Ba2CaSe3 in P-3m1; OFR2; formation energy: -2.17 eV/atom
Ga3Co2Mn in P4/mmm; LDA; density of states within about 0.2 eV of the Fermi level: 0.474 states/eV per atom; spin polarisation near the Fermi level: -7.24 %; largest spin moment on one atom: 2.035 μB
BiBaK in P-62m; PET-OMat-S (machine-learned potential); shear modulus (Hill average): 10.88 GPa; Young's modulus (Hill average): 27.32 GPa; elastic constant C11: 31.24 GPa; elastic constant C12: 12.72 GPa; elastic constant C13: 11.14 GPa; elastic constant C33: 35.53 GPa
GaSbSe in Cm, 1 GPa; rev-vdW-DF2; volume: 28.4 Å³/atom
GaRh in P2_13, +2% (001) biaxial strain, out-of-plane dimension fixed; r²SCAN; energy relative to the unstrained cell: 13.18 meV/atom; mean in-plane stress, positive in tension: 7.526 GPa
CClF3 in Cmc2_1, 4 GPa; MACE-MPA-0+D3(BJ) (machine-learned potential) (remark: without LO-TO splitting); highest zone-center phonon: 1066 cm-1
LaSiO in R-3m; RPA@r²SCAN; formation energy: -2.19 eV/atom
C4MnNS5 in C2/c; HSE06+D3(BJ); computed band gap: 1.90 eV
Ni3CoHf4Si4 in Pm; r²SCAN; formation energy: -0.89 eV/atom
Ga2Au4FeMn in P4/mmm, using the MnFePt4Ga2 cell parameters; r²SCAN; magnetic moment: 0.89 μB/atom
Nb4Pb4BiSb3 in I4mm; PET-OMat-S (machine-learned potential); formation energy: 0.21 eV/atom
Ni3Pd2GeSi3 in Amm2, [010]–[100] shear strain: +2.4%; r²SCAN; mean distance to the nearest neighbour: 2.382 Å; shortest distance from Ge to its first shell of neighbours: 2.558 Å; longest distance from Ge to its first shell of neighbours: 2.810 Å
In6S7 in P2_1/m, +1.5% isotropic strain within the (001) plane; MACE-MPA-0 (machine-learned potential); volume: 24.4 Å³/atom [lab value: unstrained In6S7 (P21/m): volume 22.86 Å³/atom (diffraction)]
SnPtHf6 in P-3, +1.5% isotropic strain within the (0001) plane; r²SCAN; density of states within about 0.4 eV of the Fermi level: 0.787 states/eV per atom; energy relative to the unstrained cell: 6.350 meV/atom; mean in-plane stress, positive in tension: 3.242 GPa
C6H8N2O2S in P2_1/c; rVV10 (remark: doubtful); hole mass (harmonic mean over directions): 4.151 m_e
GeIF3 in Cmc2_1, 3 GPa; r²SCAN+D3(BJ); volume: 18.7 Å³/atom
Al6Ta5 in Cmmm; r²SCAN; computed band gap: 0.00 eV
TaCa3O6 in C2/m, +4.5% (100) biaxial strain, out-of-plane dimension fixed; MACE-MPA-0 (machine-learned potential); energy relative to the unstrained cell: 41.33 meV/atom; mean in-plane stress, positive in tension: 9.244 GPa
IrBa2O4 in I4/mmm, +2% isotropic strain within the (001) plane; r²SCAN; strain normal to the (001) plane: -1.201 %
C4H9NO2Te in P-1; r²SCAN+D3(BJ); hole mass (harmonic mean over directions): 2.259 m_e
CuPt4CoRu2 in P4/mmm, -0.5% isotropic strain within the (001) plane; r²SCAN; computed band gap: 0.00 eV
PtHfS4 in P1; HSE06+D3(BJ); computed band gap: 1.75 eV
GaRb6BAs4 in C2, using the Cs6GaBAs4 cell parameters; HSE06; mean distance to the nearest neighbour: 2.808 Å; mean distance from the Rb site to its first shell of neighbours: 3.872 Å
V3CrC2N2 in P-6m2; MACE-MPA-0 (machine-learned potential); bulk modulus: 283 GPa
Sn2CoLa6 in P-62m; LDA; density of states within about 0.2 eV of the Fermi level: 1.343 states/eV per atom
FeZr4N2 in Cmcm, treated as non-magnetic; r²SCAN; computed band gap: 0.00 eV
SnAsS3 in C2/m; TPSS (remark: doubtful); extinction coefficient at 589 nm: 0.717; refractive index at 193 nm: 1.638
Hf2CN4 in P-3m1, +3% isotropic strain within the (0001) plane; GLLB-SC (remark: doubtful); hole mass (harmonic mean over directions): 1.097 m_e
Ge2TeS3 in C2, ε_[010] = +1%, uniaxial; GGA-PBEsol; median energy of the optical transitions: 4.504 eV; energy relative to the unstrained cell: 0.072 meV/atom; uniaxial stress, positive in tension: 0.197 GPa
C2F6Hg2O6S2 in P-1, 1.5 GPa; LDA; computed band gap: 3.39 eV
MnSrTeO6 in P312; HSE06; elastic constant C33: 128.2 GPa; elastic constant C44: 43.00 GPa; largest spin moment on one atom: 2.750 μB; Poisson's ratio (Hill average): 0.285; longitudinal speed of sound in a polycrystal: 6.027 km/s; transverse speed of sound in a polycrystal: 3.304 km/s
SnCs2ClBr5 in I4mm; r²SCAN (remark: doubtful); hole mass (harmonic mean over directions): 1.248 m_e